{"compound": "NaFeN", "space_group": "P6_3mc", "system": "-1% (10-10) biaxial strain", "method": "DFT (PBEsol)", "E(ε) − E(0) [meV per atom]": 1.466, "⟨σ_∥⟩ (tension positive) [GPa]": -1.829}
{"compound": "zirconium(IV) silicate (ZrSiO4)", "space_group": "Cmmm", "system": "pressure: 3 GPa", "method": "DFT (PBEsol)", "distance from silicon to the furthest atom in its first coordination sphere [angstrom]": 1.878, "volume change [%]": -1.186}
{"compound": "NaMgSb", "space_group": "P4/nmm", "experimental value": "volume = 27.57 Å³/atom (diffraction)", "method": "DFT (LDA)", "mean atomic volume [Å^3/atom]": 26.0}
{"compound": "FeSbO4", "space_group": "Cmmm", "system": "+2.4% uniaxial strain along [010]", "method": "hybrid DFT (HSE06)", "largest single-site spin moment (m_max) [μ_B]": 4.064}